Ti2CoNi in Fm-3m was studied in r²SCAN, where its maximum local magnetic moment equals 1.44 Bohr magnetons, its Js equals 0.05 T, its absolute spin polarisation at the Fermi level equals 3 % and its energy gain of the FM state over the most stable alternative spin configuration equals 56 meV per magnetic atom. Be28Al3C14N3 in Imm2 (compare: mixture) was studied in LDA against the same mixture, where its energy above the competing phase assemblage in the local-density approximation equals 33 meV/atom. Within r²SCAN+rVV10, CsMoCl3 in P-6m2 is found to have a mass density of 4.22 g/cm³ and an E_coh of 3.62 eV/atom. EuSe3 in P-42_1m was studied in r²SCAN+rVV10, where its atomic volume equals 24.6 Å^3/atom. Within r²SCAN, Pd2PtCu in P4/nmm is found to have a mass density of 13.72 g/cm³, an E_coh of 4.52 eV/atom and a Fermi-level density of states of 1.138 per eV per atom. Cu3ICl2 in I-4m2 was studied in r²SCAN+rVV10, where its bulk modulus equals 54 GPa. Within r²SCAN, Ni(CN)2 in Fmm2 is found to have a mass density of 2.26 g/cm³, a signed distance to the hull of all other phases (positive above) of 299 meV/atom and an E_coh of 5.60 eV/atom. In experiments on Ni(CN)2 (tetragonal), the density is 2.393 g/cm³. Sr3Zn5 in Fdd2 was studied in r²SCAN, where its theoretical bandgap equals 0.00 eV. K3P7S19 in P2_1 was studied in r²SCAN+rVV10, where its mass density equals 2.23 g/cm³, its signed distance to the hull of all other phases (positive above) equals 19 meV/atom and its E_coh equals 3.45 eV/atom. wurtzite ZnS in P63mc was studied in r²SCAN, where its atomic volume equals 19.6 Å^3/atom. Experiment gives it a volume of 19.81 Å³/atom (diffraction). CsTmZnTe3 in Cmcm was studied in r²SCAN+rVV10, where its atomic volume equals 34.9 Å^3/atom. Experimentally, CsTmZnTe3 (Cmcm) has a volume of 34.86 Å³/atom (153 K, diffraction). H4P2O2 in P2_1 was studied in r²SCAN+D4, where its crystal lattice energy equals 87.7 kJ/mol. Zr3Te2S2Cl4 in P2 was studied in HSEsol, where its ΔEf equals -1.64 eV/atom. Within HSE, CsCdBSe3 in Aem2 is found to have a theoretical bandgap of 2.62 eV. NaAgAs2S4 in P1 was studied in HSE, where its theoretical bandgap equals 1.50 eV. YIrGe2 in Immm was studied in r²SCAN, where its atomic volume equals 18.9 Å^3/atom.